{"formula": "MgLi2SiS4", "sg": "Ama2", "xc": "DFT-PBEsol", "formation energy per atom [eV atom⁻¹]": -0.99}
{"formula": "BaPdRhGe2", "sg": "F222, No. 22", "case": "under 1.5 GPa", "xc": "DFT-r2SCAN", "lattice parameter along the a axis [angstrom]": 6.254, "length of lattice vector b [angstrom]": 11.72, "lattice constant c [angstrom]": 17.55, "crystallographic density D_x [g/cm³]": 7.619, "mean nearest-neighbour distance [angstrom]": 2.634, "minimum first-shell distance around Pd [angstrom]": 2.472}
{"formula": "HfNbPtS6", "sg": "P3m1, No. 156", "case": "+1% strain applied along the [11-20] axis", "xc": "HSE06+D3(BJ)", "calculated band gap E_g [eV]": 0.00}
{"formula": "CaGa4O7", "sg": "C2/c, No. 15", "case": "+0.5% strain applied along the [010] axis", "measured": "unstrained CaGa4O7 (C2/c): volume = 13.36 Å³/atom (diffraction)", "xc": "PET-OMAD-S+D3(BJ) (machine-learned potential)", "V/N [Å3/atom]": 13.3}